Computed values

Within SevenNet-l3i5 (machine-learned potential), the I_Cl defect in potassium yttrium chloride (K3YCl6) in R-3 (1 out of 18) is found to have a substitution energy of 1.0 eV.
Sc4RhInGa2 intermetallic in R-3m was studied in MACE-MPA-0 (machine-learned potential), where its lowest optical phonon at the zone centre (negative if imaginary) equals 13.51 cm⁻¹.
Within HSEsol, the V_Co^{0} defect (next to 3 Co and 7 Zn) in CaCo5Zn7 intermetallic in C2 (calculated in a cell of 26 atoms) is found to have a density of states within about 0.4 eV of the Fermi level of 0.265 states/eV per atom, a spin polarisation near the Fermi level of 9.05 %, a net spin moment of the cell of 14.83 μB and a largest spin moment on one atom of 2.090 μB.
lead metastannate in P4mm was studied in DFT (PBEsol), where its volume equals 14 Å³/atom. In experiments on PbSnO3 (Fd-3m), the volume is 15.39 Å³/atom (diffraction).
The (010) facet of lanthanum ruthenium iron silicide (La2RuFeSi4) in Amm2 (4.2 Å thick) was studied in HSE06 hybrid DFT, where its work function equals 3.6 eV.
NaPoSeS in F222 was studied in DFT (PBEsol), where its lattice constant c equals 11.61 Å, its density equals 5.699 g/cm³, its mean distance to the nearest neighbour equals 2.821 Å and its mean distance from Na to its 6 nearest neighbours equals 2.966 Å.
The Be_Al defect (site 1 of 3) in Ga5Al3As7Sb in Pm (1 out of 6) was studied in MS-PBEl (remark: doubtful: it includes the strain energy of another functional's geometry), where its substitution energy equals 1.0 eV.
The V_Sc^{0} defect (site 4 of 4) in scandium indium gallium nitride (Sc4InGaN6) in Pmm2 (24-atom simulation cell, with respect to the elemental phases) was studied in DFT (PBEsol) (remark: doubtful), where its formation energy equals 9.5 eV.
Within r2SCAN meta-GGA, the Sn_Ir defect in A15 V3Ir (1 out of 8) is found to have a density of states within about 0.4 eV of the Fermi level of 0.821 states/eV per atom.
Within DFT (PBEsol), zirconium palladium platinum arsenide (Zr3Pd3PtAs4) in Cm is found to have a hole mass (harmonic mean over directions) of 0.439 m_e and an energy of mixing from Zr3Pt4As4 and Zr3Pd4As4 in the I-42m structure of 0.090 meV/atom.
The (100) facet of PtZn3 intermetallic in I4/mmm (7.6 Å thick) was studied in DFT (PBEsol), where its work function equals 4.4 eV.
Within DFT (PBEsol), the (110) surface of Co5GaAl4 in P4/mmm (4.0 Å film) is found to have a work function of 4.7 eV.
Within WC, the Co_Fe defect in Nb2V3Fe intermetallic in R-3m (1 out of 4) is found to have a density of states within about 0.4 eV of the Fermi level of 1.112 states/eV per atom.
The N_i^{0} defect in Hf3Rh2NiGa2Al in Cm (calculated in a cell of 27 atoms) was studied in SG4, where its density of states within about 0.4 eV of the Fermi level equals 0.484 states/eV per atom.
Within M08-SO, the Hg_Cd defect (site 6 of 7) in Cd7S2Te5 in R3m (1 out of 21) is found to have a calculated widest gap near the Fermi level of 2.418 eV and a calculated gap between filled and empty levels of 2.418 eV.
Within HSE06 hybrid DFT, titanium rhodium arsenide (TiRhAs) in Pnma (remark: doubtful: the average over energy may be far from the value at the Fermi level itself, and can even change the other way) is found to have a density of states within about 0.4 eV of the Fermi level of 0.229 states/eV per atom.
AlB4N4P in Cm was studied in DFT (PBEsol), where its formation energy equals -0.9 eV/atom.
Hf15TiIr8 intermetallic in R-3m was studied in BEEF-vdW, where its density of states within about 0.4 eV of the Fermi level equals 0.906 states/eV per atom.
Within optPBE-vdW, the V_Ru^{0} defect in LaYRu4 intermetallic in F-43m (24-atom simulation cell, with respect to the elemental phases) (remark: doubtful: it includes the strain energy of another functional's geometry) is found to have a formation energy of 1.2 eV.
Within LAK, a neutral W vacancy in TiW2 in Fd-3m (24-atom cell, Ti-rich) (remark: doubtful: it includes the strain energy of another functional's geometry) is found to have a formation energy of 3.2 eV.
the Rb2IrO2F4(110) surface in C2/m (20.7 Å thick) was studied in DFT (PBEsol), where its net magnetic moment equals 0.1 μB/atom.
Within DFT (PBEsol), the Y_Ir^{0} defect in Y3Ir2Ga9 intermetallic in C2/m (calculated in a cell of 28 atoms) is found to have a density of states within about 0.4 eV of the Fermi level of 0.342 states/eV per atom.
The Se_P defect in Ca3BPO3 in P6_3/mmc (1 out of 6) was studied in BEEF-vdW (remark: doubtful: the moment doesn't fit the electron count, so bands are partly filled on this k-mesh), where its net spin moment of the cell equals 0.890 μB and its largest spin moment on one atom equals 0.035 μB.
The (110) surface of NaCaCoH6 in F-43m (9.8 Å film) was studied in r2SCAN+rVV10, where its electron affinity equals 2.7 eV.
Within rev-vdW-DF2, the (110) facet of HfTiAg2 intermetallic in P4mm (9.4 Å thick) is found to have a work function of 4.4 eV.
A neutral Ni-on-V antisite in VNi3Se4 in P-43m (32-atom cell, from the pure elements) was studied in r2SCAN meta-GGA, where its formation energy equals 1.8 eV.
Within DFT-LDA, Co substituting for Pt in PtNi3CuAl3 in P4mm (1 in 4) (remark: doubtful: it includes the strain energy of another functional's geometry) is found to have a substitution energy of 1.0 eV.
Within DFT-LDA, GeSi4C4Sn in Cm is found to have a density of states within about 0.4 eV of the Fermi level of 0.108 states/eV per atom.
Within DFT (PBEsol), ScHfIr2 intermetallic in I4/mmm is found to have an elastic Debye temperature of 288.6 K.
Within SOGGA, the Ni_Al^{0} defect (6-fold site) in Ni6ZnAl8 intermetallic in R-3 (calculated in a cell of 60 atoms) is found to have a density of states within about 0.4 eV of the Fermi level of 0.407 states/eV per atom.
Within PBEsol+SOC, plutonium in Fddd (remark: doubtful: it relaxed to a cell whose proportions differ from the given one's by over 8%) is found to have a volume of 17 Å³/atom. Experiment gives Pu (P21/m) a volume of 20.04 Å³/atom (diffraction).
NbCo3 intermetallic in R-3m was studied in DFT (PBEsol), where its volume equals 12 Å³/atom.